{"compound": "Ba1 Ca1 O6 Sn2", "space_group": "No. 38", "system": "on the lattice of BaCaTi2O6", "method": "HSE03", "calculated smallest direct gap [eV]": 4.963}
{"compound": "Ge1 O4 Si1", "space_group": "No. 4", "system": "at 2 GPa", "method": "GLLB-SC", "calculated smallest direct gap [eV]": 8.004}
{"compound": "GaAlO3", "space_group": "Cm", "method": "DFT-LDA", "calculated smallest direct gap [eV]": 3.268, "lab value": "GaAlO3 (alloy, R-3c): band gap 6.45 eV (film, XPS energy-loss onset)"}
{"compound": "In2 P1 Sb1", "space_group": "No. 156", "method": "B3LYP", "remark": "doubtful: the k-mesh, or the interpolation on it, may be too coarse", "calculated smallest direct gap [eV]": 0.530}